Calculated properties

Calculations on N_i in cadmium germanium nitride (CdGeN2) [Pna2_1] (in equilibrium with the phases into which the crystal would decompose) with r2SCAN with HSE06 band edges (remark: further charges may be stable) yield a defect formation energy of the +3 charge state for EF at the valence band edge of 0.68 eV and a defect formation energy of the +2 charge state for EF at the valence band edge of 1.03 eV.
With r2SCAN+U+rVV10 shifted to the HSE06 gap, we obtain for Cl8 Fe2 Pd1 Tl1 [C2/m] a refractive index n (λ = 589 nm) of 1.58 and a direct absorption coefficient at 589 nm of 15 per μm.
Calculations on Sc5Pb3 on AlN(0001) with r²SCAN yield a γ_int of 1.23 J m⁻².
Calculations on Al1 Mn1 Si1 [I4mm] with GW (G₀W₀@r2SCAN) yield a computed min. direct gap of 1.07 eV.
Calculations on α-Li2IrO3 [C2/m] with rVV10 yield a computed min. direct gap of 0.32 eV. In the lab, it shows a band gap of 0.34 eV (optical conductivity onset).
With DD-RSH-CAM, we obtain for Vac_Sb in P1 Sb1 Sr2 Zn1 [P2_1/m] (remark: further charges may be stable) a transition level ε(+/0) measured from the VBM of 1.10 eV and a donor ionization energy (+/0) of 0.03 eV.
Calculations on Ta_Al in aluminum orthotantalate (AlTaO4) [C2/m] (in the growth that favours it most) with r2SCAN with HSE06 band edges yield a defect formation energy of the 0 charge state for EF at the valence band edge of 1.64 eV.
Calculations on Ba2 Co1 O6 Sb1 [C2/m] with r2SCAN+U yield a shortest Co–O distance of 1.90 Å, a shortest Sb–O distance of 1.95 Å and a shortest Ba–O distance of 2.84 Å.
With r2SCAN+SOC, we obtain for Pd2 Pt9 Rh1 [P4/mmm] a magnetocrystalline anisotropy constant of -2.17 MJ/m³ and a MCA energy of -2.5 meV per magnetic atom.
With r2SCAN+rVV10, we obtain for Br1 Cl5 Ir1 Rb2 [I4mm] a magnitude of e²qQ/h at the Ir site of 121 MHz and an Ir NQR frequency ν_NQR (highest line) of 60.4 MHz.
With r2SCAN+rVV10, we obtain for Ba1 Pt1 Sr3 [Cmc2_1] an electric field gradient Vzz at Pt of 11.0 ×10²¹ V/m² and an asymmetry parameter of the electric field gradient at Pt of 0.26.
With r²SCAN, we obtain for the 197Au Mössbauer spectrum of Au2 Ge2 La1 [I4/mmm] an electric quadrupole splitting at the gold nucleus of -1.04 mm/s, an electric field gradient Vzz at Au of -9.78 ×10²¹ V/m² and an asymmetry parameter of the electric field gradient at Au of 0.00.
Calculations on Fe1 Pt1 Rh1 Ta1 [Pmmm] with r2SCAN+SOC yield a magnetocrystalline anisotropy constant of 0.29 MJ/m³, a MCA energy of 0.11 meV per magnetic atom, a magnetocrystalline anisotropy field μ₀H_A of 1.9 T, a κ (magnetic hardness) of 1.56 and a theoretical maximum energy product of 30 kJ/m³.
With r²SCAN, we obtain for Cr1 Fe1 Ga1 V1 [F-43m] a V 3d orbital occupancy per atom of 3.9, an occupied V 3d band centre relative to EF of -2.26 eV, a Cr 3d orbital occupancy per atom of 5.2, an occupied Cr 3d band centre relative to EF of -2.28 eV, a Fe 3d orbital occupancy per atom of 6.7 and an occupied Fe 3d band centre relative to EF of -2.90 eV.
With r²SCAN, we obtain for IrPdSb [P21/m] an electric field gradient Vzz at Ir of 7.18 ×10²¹ V/m², an asymmetry parameter of the electric field gradient at Ir of 0.16, a magnitude of e²qQ/h at the Ir site of 142 MHz and an Ir NQR frequency ν_NQR (highest line) of 71.2 MHz.
Calculations on amorphous Ti0.9Be0.1O1.9 on GaN with r2SCAN with hybrid band edges (remark: a learned potential made the glass; this method failed a lab check: barrier for electrons) yield a conduction band offset (Ti0.9Be0.1O1.9 relative to GaN) of 0.712 eV.